DFT results

Pb3Ge5 (space group Amm2), +1.5% biaxial strain in the (010) plane by HSEsol+SOC => volume 29.0 Å³ per atom
MgZnTe2 (space group P-4m2, no. 115), -0.75% (001) biaxial strain by PET-OMAD-S+D3(BJ) (machine-learned potential) => volume 29.2 Å³ per atom
B2PSb (space group R3m, no. 160), +3% (0001) biaxial strain by PET-OMat-S (machine-learned potential) => volume 15.8 Å³ per atom
Hf3S4Se2 (space group P31m, no. 157) by HSE06+D3 => volume 23.7 Å³ per atom
W (space group Pm-3n) by mBEEF => volume 15.7 Å³ per atom; vs experimental value: volume = 16.42 Å³/atom (diffraction)
CsCl-type CoHf by r2SCAN (remark: not the ground state; doubtful) => volume 15.9 Å³ per atom; vs experimental value: volume = 15.84 Å³/atom (diffraction)
Na2AcLuS4 (space group P2/m, no. 10) by MACE-MPA-0+D3(BJ) (machine-learned potential) => volume 23.1 Å³ per atom
Y3Pt2Ga (space group P4/mmm, no. 123) by PET-OMat-S (machine-learned potential) => volume 22.0 Å³ per atom